Formula, Space group, Case, Functional, Remark, Result, expt.
Ge2SSe, Pmc21, -, r²SCAN+rVV10, -, volume per atom 22.3 Å^3/atom, -
ordered W0.75Mo0.25O3, "I4mm, No. 107", -, LDA, -, ΔH_f -2.44 eV/atom, -
Ba3In2O6, I4/mmm, +1.5% uniaxial strain along [100], PBEsol, -, hole effective mass (harmonic mean over directions) 0.955 m_0; energy relative to the unstrained structure 0.682 meV per atom; σ_uniaxial (tensile > 0) 0.925 GPa, -
NaCl-type indium(II) telluride, -, -, r2SCAN, -, DOS near E_F (about ±0.2 eV) 0.480 states/eV per atom; ⟨v_F⟩ 9.473 10⁵ m/s, -
ordered Cd0.5Mg0.5Se, "Pmmn, No. 59", -, r²SCAN+rVV10, -, volume per atom 26.7 Å^3/atom, -
CrFe4Rh, "F-43m, No. 216", "biaxial ε_∥ = +1.5%, (001) plane", PBEsol, doubtful, "DOS near E_F (about ±0.2 eV) 0.839 states/eV per atom; near-E_F spin polarization 15.12 %; maximum spin magnetic moment on a single atom 2.302 μ_B; magnetocrystalline anisotropy energy (MAE, easy axis positive) -0.020 meV per atom; K_MCA (> 0 for an easy axis) -0.274 MJ/m³; orbital magnetic moment of the most magnetic element 0.009 μ_B", -
tetragonal calcium titanium oxide, "I4/mcm, No. 140", under uniaxial strain of -1.5% in the [110] direction, HSE06, -, volume per atom 11.0 Å^3/atom, "unstrained CaTiO3 (I4/mcm): volume 11.76 Å³/atom (298 K, diffraction)"
C7H3F2N, "P21/m, No. 11", -, r²SCAN+rVV10+SOC, -, ΔH_f -0.27 eV/atom, -
cadmium(II) telluride, "P42/mnm, No. 136", -, BLYP, -, calculated E_g (direct) 0.755 eV, "CdTe (zinc blende, F-43m): band gap 1.5 eV"
KLiCdS2, "C2/m, No. 12", -, HSE06, -, ΔH_f -1.16 eV/atom, -
Nb2VPt, P42/mmc, spins ferromagnetic, HSE06, doubtful, ΔH_f -0.51 eV/atom, -
Ta5Mo2, "C2/m, No. 12", -, EAM (force field), -, minimum optical phonon frequency ω_min at the Γ point (imaginary modes negative) 82.65 cm^-1, -
CS14, "R-3m, No. 166", P = 4 GPa, r²SCAN+rVV10, -, volume per atom 21.1 Å^3/atom, CS14 (R-3m) at ambient pressure: volume 25.30 Å³/atom (diffraction)
V5Al4, "I4/mmm, No. 139", "(110) in-plane biaxial strain of +1%, no out-of-plane cell relaxation", PBEsol, -, DOS near E_F (about ±0.2 eV) 0.596 states/eV per atom; energy relative to the unstrained structure 2.805 meV per atom; mean in-plane normal stress in the tension-positive convention 3.288 GPa, -
Mo2CoPtAl8, "R3, No. 146", "biaxial ε_∥ = -4.5%, (10-10) plane", vdW-DF-cx, -, DOS near E_F (about ±0.4 eV) 0.391 states/eV per atom, -
Cd7Se5Te2, "R3m, No. 160", -, MACE-MPA-0 (machine-learned potential), -, volume per atom 32.1 Å^3/atom, -
β-zirconium monosilicide, "Cmcm, No. 63", under uniaxial strain of +2.25% in the [100] direction, HISS, -, calculated bandgap 0.00 eV, "unstrained ZrSi (phase not stated): band gap 0 eV (metallic, no gap)"
CdO, Fm-3m, -3% uniaxial strain along [001], optB88-vdW, -, DOS near E_F (about ±0.2 eV) 0.176 states/eV per atom; ⟨v_F⟩ 2.213 10⁵ m/s; energy relative to the unstrained structure 5.749 meV per atom; σ_uniaxial (tensile > 0) -4.630 GPa, -
LiMnPO, "Pmma, No. 51", -, r²SCAN-L, -, maximum spin magnetic moment on a single atom 2.750 μ_B, -
Cd2As3I, "C2/c, No. 15", "biaxial ε_∥ = +1%, (010) plane", r2SCAN, -, volume per atom 27.5 Å^3/atom, unstrained Cd2As3I (C2/c): volume 26.35 Å³/atom (diffraction)
Ti3Pt12Cu, "P4/mmm, No. 123", -, r2SCAN, -, ΔH_f -0.76 eV/atom, -
FrK2AgAu2P2, "C2/m, No. 12", -, r²SCAN0, -, calculated E_g (direct) 2.257 eV; median optical excitation energy 5.129 eV, -
Cd5BeSSe5, "P3m1, No. 156", -, PET-MAD-S 1.6 (machine-learned potential), -, volume per atom 26.4 Å^3/atom, -
HgSe, P63/mmc, -, PBEsol, -, reflectance (589 nm) 32.12 %; refractive index at 589 nm 3.172; refractive index at 193 nm 1.509; optical constant k at λ = 193 nm 1.612, HgSe (F-43m): refractive index 3.46 (at 589 nm)